CmO2 (Fm-3m, #225) was studied in r²SCAN, where its shear modulus (Hill average) equals 57.05 GPa, its Young's modulus (Hill average) equals 154.4 GPa, its elastic constant C11 equals 314.0 GPa, its elastic constant C12 equals 105.9 GPa, its elastic constant C44 equals 37.26 GPa and its largest spin moment on one atom equals 5.960 μB.
Within GGA-PBEsol, MgCd2Hg2Te5 (I-4m2, #119) is found to have a volume of 34.3 Å³ per atom.
Within G0W0+BSE, C4H9NO2S (P-1, #2) is found to have a binding energy of the lowest direct exciton of 2.664 eV, an energy of the lowest bright exciton of 6.339 eV and a refractive index at 589 nm with excitons of 1.661.
Within r2SCAN-L, Au2InSn (Pmmn) (started as Pmmn) is found to have a formation energy of -0.18 eV per atom.
TaW4Mo4 (I4/mmm, #139) was studied in GGA-PBEsol, where its lowest optical phonon at the zone centre (negative if imaginary) equals 118.1 cm⁻¹.
Rb4Mn2O5 (C2/c, #15) was studied in r²SCAN, where its magnetic moment equals 0.73 μB per atom.
Within optB88-vdW, CsFe2As2 (I4/mmm, #139) is found to have a computed band gap of 0.00 eV. Measurements on CsFe2As2 (I4/mmm) find a band gap of 0 eV (a metal, no gap).
CoCu3Al6 (P3m1, #156) was studied in WC, where its density of states within about 0.2 eV of the Fermi level equals 0.191 states/eV per atom.
Within BEEF-vdW, In3GaPAs3 (Cm, #8) (+1% biaxial strain in the (001) plane) is found to have a volume of 28.1 Å³ per atom.
Ba2TiOS3 (Immm, #71) (on the lattice of Ba2HfOS3) was studied in SevenNet-0+D3(BJ) (machine-learned potential), where its bulk modulus equals 47 GPa.
Lu3HfN4 (Cmmm, #65) was studied in LAK, where its density of states within about 0.2 eV of the Fermi level equals 0.124 states/eV per atom.
Within r²SCAN, MoPd (Pmma, #51) (+3% biaxial strain in the (100) plane) is found to have a density of states within about 0.2 eV of the Fermi level of 0.791 states/eV per atom, a mean Fermi velocity of 3.692 10⁵ m/s, an energy relative to the unstrained cell of 35.17 meV/atom and a mean in-plane stress, positive in tension of 11.57 GPa.